| crystal | symmetry | theory | remark | maximum zone-center phonon frequency (no LO-TO splitting) [cm-1] | expt. |
|---|---|---|---|---|---|
| NbVC | #11 | DFT (PBEsol) | without LO-TO splitting | 684 | - |
| GdInO₃ | #167 | DFT (PBEsol) | without LO-TO splitting | 629 | GdInO3 (P63cm): highest zone-centre phonon = 607 cm⁻¹ (powder, Raman scattering) |